Au in P4<sub>1</sub>32; r2SCAN+rVV10; shear modulus 6 GPa; Young's modulus 17 GPa; vs experiment: Au (Fm-3m): shear modulus 27 GPa, Young's modulus 78 GPa (isotropic)
PbHf<sub>7</sub>O<sub>16</sub>(001) surface in P1; DFT (r2SCAN) (remark: may be polar); surface energy 1.47 J/m2